Computed values

LDA run on B2 MgAg (Pm-3m) finished: mean atomic volume = 17.0 A^3/atom [observed: volume = 18.16 Å³/atom (diffraction)]
MACE-MPA-0 (machine-learned potential) run on Ba₄GaTaO₈ (C2/m), +2.4% uniaxial deformation along [100] finished: mean atomic volume = 16.5 A^3/atom
PET-OMat-S (machine-learned potential) run on Pb₃SnSe₄ (P4/mmm) finished: mean atomic volume = 29.5 A^3/atom
MACE-MPA-0 (machine-learned potential) run on SnSi2O6 (C222), +3% biaxial strain in the (100) plane finished: mean atomic volume = 17.0 A^3/atom
PBEsol run on wurtzite GaN (P63mc) finished: mean atomic volume = 11.4 A^3/atom [observed: volume = 11.52 Å³/atom (diffraction)]
r2SCAN run on Li₂Ag (P6/mmm) finished: mean atomic volume = 16.3 A^3/atom
MS2 run on NaPbI3 (Pm-3m) finished: mean atomic volume = 49.3 A^3/atom
LDA run on PbGeSSe (Pmn21) finished: mean atomic volume = 23.1 A^3/atom
PBEsol run on GaAl₃P₃As (R3m), +1% uniaxial deformation along [0001] finished: mean atomic volume = 21.1 A^3/atom
PBE run on Cs₃KAg₂As₂ (Pm) finished: mean atomic volume = 36.9 A^3/atom
PET-OMat-S+D3(BJ) (machine-learned potential) run on NaMgAs (P4/nmm), -1.5% uniaxial deformation along [100] finished: mean atomic volume = 21.8 A^3/atom [observed: unstrained NaMgAs (P4/nmm): volume = 23.26 Å³/atom (diffraction)]
rVV10 run on tetradymite-type Sb₂SeTe₂ (R3̄m), biaxial ε_∥ = +2.25%, (0001) plane finished: mean atomic volume = 32.7 A^3/atom [observed: unstrained Sb2SeTe2 (R-3m): volume = 30.32 Å³/atom (302 K, diffraction)]
PBEsol run on ZnVO₃ (Cmcm) finished: mean atomic volume = 13.9 A^3/atom
PET-OMAD-S (machine-learned potential) run on Ag₂Cu₃InSn₂ (Pm) finished: mean atomic volume = 17.5 A^3/atom
Stillinger-Weber (force field) run on Cd₂ZnS₃ (I4̄m2), +3% uniaxial deformation along [100] finished: mean atomic volume = 23.3 A^3/atom
PBE run on cubic SrTiO3 (Pm-3m), +1.6% uniaxial strain along [111] finished: mean atomic volume = 12.4 A^3/atom [observed: unstrained SrTiO3 (Pm-3m): volume = 11.91 Å³/atom (diffraction)]